First-principles data

formula; symmetry; case; method; calculated VBM–CBM gap [eV]; experimental value
Au2Cu2SnSb; I4mm; +1% biaxial strain in the (001) plane; HSE06; 0.00; -
ZnTe (zinc telluride); F-43m; -; DD-r2SCANH; 2.52; band gap 2.26 eV (bulk)
WNbCN; Pmma; on the lattice of TaNbCN; OFR2; 0.00; -
HgZn4STe4; R3m; -; HSE06; 0.70; -
Na4H4TeS3; P1; -; PBE0; 2.39; -
stannite-type Cu2HgSnS4; -; -1% uniaxial strain along [110]; HSE06; 0.76; unstrained Cu2HgSnS4 (I-42m): band gap 0.83 eV (powder, UV/Vis/NIR diffuse reflectance)
Mg6SO3Se2; P1; +3% biaxial strain in the (100) plane, other dimensions held; HSE06; 2.51; -
SnCdSe2; Pmmn; -; HSE06; 0.52; -
Zr2P2O; C2/m; -3% biaxial strain in the (100) plane; HSE06; 0.00; -
SrCu2Te2; I4/mmm; -2.4% uniaxial strain along [100]; MVS; 0.80; -
WZnAl2; I-4m2; +2% biaxial strain in the (001) plane; r2SCAN+rVV10; 0.00; -
CsRbHfCl6; F-43m; -; SG4; 4.22; -
Ca3SeC3; Cmmm; +0.5% uniaxial strain along [010]; HSE06; 1.02; -
MgTi2Zn; P4mm; on the lattice of MgSc2Zn; HSEsol+SOC; 0.00; -
Be2Cd2S3Se; P3m1; -; HSE06; 2.04; -
MgHg3S2Se2; R3m; -; SG4; 0.00; -